Computed values

LiTiO2 (I4_1/amd) | r²SCAN | cell volume per atom: 9 A^3/atom
Li4Pd2GeTe (P-4m2) | r²SCAN+rVV10 | cell volume per atom: 15 A^3/atom
Li3MgGeP3 (C222_1) | r²SCAN | cell volume per atom: 18 A^3/atom
YNiAs (P63/mmc) | PBEsol | cell volume per atom: 18 A^3/atom
Be2PH (R-3m) | r²SCAN | cell volume per atom: 12 A^3/atom
Mg3CdSb4 (P2_1) | r²SCAN+rVV10 | cell volume per atom: 28 A^3/atom
ZnS (P4_2/mnm) | HSE06 | cell volume per atom: 21 A^3/atom [experiment: ZnS (10-layer polytype, P63mc): volume 19.76 Å³/atom (diffraction)]
MgHf2N3 (Cmmm) | r²SCAN | cell volume per atom: 11 A^3/atom
Sr2Y3N3H4 (I4/mmm) | r²SCAN | cell volume per atom: 14 A^3/atom
NiSiSe (Pca2_1) | r²SCAN+rVV10 | cell volume per atom: 15 A^3/atom
Si3PON5 (Pc) | r²SCAN | cell volume per atom: 12 A^3/atom
FeMoO3 (R32) | r²SCAN+U | cell volume per atom: 11 A^3/atom
Sr2Ca3Si5 (Cmcm) | r²SCAN | cell volume per atom: 25 A^3/atom
Mg3SeS2 (Cc) | HSE06 | cell volume per atom: 24 A^3/atom
K2SnTe5 (I4/mcm) | r²SCAN | cell volume per atom: 36 A^3/atom
β-MgCl2 (P-3m1) | HSE06+D3 | cell volume per atom: 21 A^3/atom [experiment: volume 22.68 Å³/atom (diffraction)]
Pr2CoTiO6 (P21/c) | r²SCAN+U | cell volume per atom: 12 A^3/atom
Ti3Si (I-4) | r²SCAN | cell volume per atom: 16 A^3/atom
MgRh2S4 (Fd-3m) | r²SCAN | cell volume per atom: 18 A^3/atom
NbNiH3 (Cmcm) | r²SCAN | cell volume per atom: 7 A^3/atom
Se8S (C2) | r²SCAN | cell volume per atom: 29 A^3/atom
Y6C2O2N (C2/m) | r²SCAN | cell volume per atom: 17 A^3/atom
W6O15N (P2/m) | r²SCAN | cell volume per atom: 13 A^3/atom
NaPbLaSn(P2S6)2 (P1) | SCAN | cell volume per atom: 23 A^3/atom